## carrollite (CuCo2S4)
DFT-PBE results
a-axis lattice constant: 9.479 Å
mass density: 4.830 g/cm^3
average nearest-neighbour interatomic distance: 2.255 Å
smallest first-neighbour distance of sulfur: 2.253 Å
maximum first-shell bond length around sulfur: 2.266 Å
measured: a = 9.482 Å (spinel), density = 4.85 g/cm³ (carrollite)

## zinc-blende AlP in F-43m, -3% biaxial strain in the (110) plane
DFT-PBE results
total energy per atom referenced to zero strain: 20.70 meV atom⁻¹
direction-averaged in-plane stress σip (positive for tension): -5.324 GPa

## cubic perovskite CaZrO3, started as Cmmm
DFT-PBE results
ΔE (vs. Pm-3m phase): 0.00 meV atom⁻¹

## Li1 Na2 O3 V1 in Pnnm, #58
DFT-r2SCAN results
maximum spin magnetic moment on a single atom: 1.660 μB

## Mo1 Pt1 Si1 in F-43m, #216
DFT-PBE results
formation energy from the elements: 0.1 eV atom⁻¹

## zinc-blende GaN in F-43m, +1.2% biaxial strain in the (001) plane
HSE06@PBE results
calculated VBM–CBM gap: 2.9 eV
measured: unstrained GaN (zincblende, F-43m): band gap = 3.3 eV (0 K)

## La2 O6 Te1 in R-3, #148
DFT-PBEsol results
directional harmonic mean hole mass ⟨1/mh*⟩⁻¹: 1.843 m0

## ordered Cd0.2Zn0.8S in R3m, #160, -1.2% biaxial strain in the (10-10) plane
DFT-PBE results
calculated Eg (direct): 1.752 eV
measured: Cd0.2Zn0.8S (alloy, F-43m): band gap = 3.25 eV (film, 190 nm, optical absorption)

## ordered Ge2.5Si0.5N4 in R-3m, #166
HSE06@PBE results
calculated VBM–CBM gap: 3.3 eV

## C1 Hf1 N5 V5 in P3m1, #156
GFN1-xTB (tight binding) results
remark: without LO-TO splitting
highest optical phonon frequency at Γ: 563 1/cm

## ordered MoS0.5Se1.5 in P3m1, #156
rev-vdW-DF2 results
atomic volume: 20 Å³/atom

## Ca1 Co2 O4 in Fd-3m, #227
DFT (LDA) results
ΔE (vs. Pnma phase): 107.6 meV atom⁻¹